crystal & symmetry & system & method & remark & magnetic moment [μ_B/atom] & measured \\
\hline
CdMnTe$_{2}$ & P3m1 & (11$\bar{2}$0) facet, 9.0 Å thin film & PBE+U & not the ground state & 1.2 & - \\
cupric oxide (CuO) & - & (101) thin film, thickness ≈ 8 Å, S substituted for the outermost O & PBE+U & - & 0.1 & - \\
half-Heusler MnPtSb & - & (110) facet, 11.0 Å thin film & DFT (LDA) & - & 1.3 & - \\
GeCr$_{2}$SiTe$_{6}$ & R3 & 2D sheet, 1-layer-thick film & PBE+D3(BJ) & - & 0.6 & - \\
TiVO$_{4}$ & Pc & - & PBE+rVV10L & - & 0.2 & - \\
diiron boride (Fe$_{2}$B) & I4/mcm & (101) facet, 8.0 Å thin film & revPBE & - & 1.3 & - \\
cobalt (Co) & - & (111) thin film, thickness ≈ 8 Å, Rh substituted for the outermost Co & DFT (LDA) & - & 1.1 & - \\
ZrTiCoSi2 & I-4m2 & - & revPBE & - & 0.2 & - \\
FeNiZnSn & P4mm & (110) facet, 6.4 Å thin film & WC & - & 0.7 & - \\
MnFe$_{2}$Ni$_{3}$ & Pmmm & (110) facet, 4.0 Å thin film & DFT-PBEsol & - & 1.9 & - \\
CoCu$_{3}$ & R$\bar{3}$m & (11$\bar{2}$0) facet, 7.5 Å thin film & DFT-PBEsol & - & 0.4 & - \\
MnCo$_{3}$ & P4/mmm & - & DFT-PBE & - & 2.1 & Co0.75Mn0.25 (alloy, Fm-3m): saturation moment per atom = 0.5 μB (magnetisation) \\